Calculations on triclinic C7H6N4O (space group #2) with r2SCAN+D3(BJ) yield a volume of 10 Å³ per atom.

Calculations on orthorhombic Sn3Cu6In2Sr4Ge5 (space group #42) with HSE06 yield a volume of 21 Å³ per atom.

Calculations on In2C3N6 (space group C2/m) with PBEsol yield a volume of 11 Å³ per atom.

Calculations on HfSnPtS6 (space group P-31c) with rev-vdW-DF2 yield a volume of 22 Å³ per atom.

With r²SCAN, we obtain for monoclinic FeRuSr2O6 (space group #12) (under uniaxial strain of -0.5% in the [100] direction) a volume of 12 Å³ per atom.

With r²SCAN, we obtain for tetragonal Ni3PdRh3Fe7 (space group #99) (remark: doubtful: it relaxed to a cell whose proportions differ from the given one's by over 8%) a volume of 13 Å³ per atom.

With PBEsol, we obtain for monoclinic GdAsSO2 (space group #8) a volume of 17 Å³ per atom.

With LDA, we obtain for tetragonal Al3NiPt2 (space group #115) a volume of 16 Å³ per atom.

Calculations on monoclinic BiInS2 (space group #12) (at a pressure of 1.5 GPa) with PBEsol yield a volume of 25 Å³ per atom.

Calculations on hexagonal LaSeF (space group #194) with PBEsol yield a volume of 20 Å³ per atom.

With PBEsol, we obtain for hexagonal GaNiAuSc (space group #186) a volume of 16 Å³ per atom.

Calculations on rock-salt TiC (space group #225) (under uniaxial strain of -0.5% in the [110] direction) with GFN1-xTB (tight binding) yield a volume of 10 Å³ per atom. As measured, unstrained TiC (Fm-3m) has a volume of 10.13 Å³/atom (diffraction).

Calculations on trigonal Ga8N3As4Sb (space group #156) with r²SCAN yield a volume of 19 Å³ per atom.

Calculations on orthorhombic Bi2NaLiTe4 (space group #74) (Imma chemical order, 62% hetero-pairs) with r²SCAN yield a volume of 31 Å³ per atom.

Calculations on CsPbBr3 (space group P4/mbm) (-1.2% biaxial strain in the (001) plane) with PET-MAD-S 1.6 (machine-learned potential) yield a volume of 40 Å³ per atom. As measured, unstrained CsPbBr3 (Pnma) has a volume of 39.83 Å³/atom (diffraction).

Calculations on trigonal IrKO2 (space group #164) with PBEsol yield a volume of 13 Å³ per atom.

With PBEsol, we obtain for cubic MoWBa2O6 (space group #225) (at a pressure of 10 GPa) a volume of 12 Å³ per atom.

With SevenNet-0 (machine-learned potential), we obtain for tetragonal GaAlAu10Mg2 (space group #115) a volume of 19 Å³ per atom.

Calculations on tetragonal BiTi2Hf2Sb (space group #107) with PET-MAD-S 1.6 (machine-learned potential) yield a volume of 21 Å³ per atom.

Calculations on cubic SnBaF6 (space group #225) with r²SCAN yield a volume of 24 Å³ per atom.

Calculations on BaScAgSe3 (space group P21/m) (+0.8% biaxial strain in the (001) plane) with PBEsol yield a volume of 25 Å³ per atom.

With HSE06, we obtain for ilmenite TiMgO3 (R-3 chemical order, 25% hetero-pairs) a volume of 10 Å³ per atom. In the lab, TiMgO3 (R-3) shows a volume of 10.25 Å³/atom (diffraction).

Calculations on La2RhCd4Ge2 (space group I4/mmm) with r²SCAN yield a volume of 24 Å³ per atom.

Calculations on rhombohedral InSc2Se (space group #166) (under uniaxial strain of -3% in the [11-20] direction) with PET-OMat-S (machine-learned potential) yield a volume of 22 Å³ per atom.